First-principles data

When a neutral Sn vacancy in CdZnSnO4 in Pmma (28-atom cell) is calculated with PBEsol, the mean outward relaxation of the nearest neighbours around the defect is 0.370 Å and the largest displacement magnitude among host-lattice atoms is 0.484 Å. When the (001) face of Cu₅Zn₂ in C2/m (17.5 Å film) is calculated with PBEsol, the vacuum work function is 4.6 eV. When the (10-10) face of NiFe in R-3m (4.3 Å film) is calculated with MACE-MPA-0 (machine-learned potential), the surface energy σ is 2.1 J m-2. We ran EAM (force field) on the (111) face of L12 AuCu₃ (8.6 Å film) and found that its surface energy σ is 1.4 J m-2. We ran r²SCAN on the (10-10) face of YNiAl in P-62m (6.0 Å film) and found that its density of states within about 0.2 eV of the Fermi energy is 0.789 states/eV per atom. When a neutral Co-on-Sb antisite (CoSb) in TiCoSb (titanium cobalt antimonide) in R3m (under -2% of biaxial strain in the (111) plane (on the ordered crystal's own axes), 24-atom cell) is calculated with r²SCAN (remark: doubtful), the net magnetic moment of the simulation cell (spin only) is 4 μB. When a 2D form of CdI2-type platinum diselenide (3 layers) is calculated with rev-vdW-DF2, the ionisation energy is 5.0 eV. When a neutral P-on-Ga antisite (PGa) (site 2 of 2) in In₃Ga₂P₃Sb₂ in Cm (30-atom cell, from the pure elements) is calculated with PBE, the E_form is 2.0 eV. In the lab, C (graphene, P63/mmc) shows a work function of 4.34 eV (monolayer, film). We ran LDA on a 2D form of rhombohedral graphite (carbon) in R-3m (4 layers) (remark: doubtful) and found that its vacuum work function is 4.6 eV. When O substituting for N in Ti2CN in Pmmn (1 in 8) is calculated with PBE (remark: doubtful: it includes the strain energy of another functional's geometry), the substitution energy E_sub is -1.9 eV. We ran PBE0@PBE on a 2D form of GaSe (gallium selenide) and found that its CBM depth below vacuum is 3.0 eV. In the lab, Ta2O5 (phase not stated) shows an electron affinity of 3.3 eV. We ran PBE on the (010) face of Ta₂O₅ (tantala) in Pmmn (19.5 Å film) and found that its CBM depth below vacuum is 4.3 eV.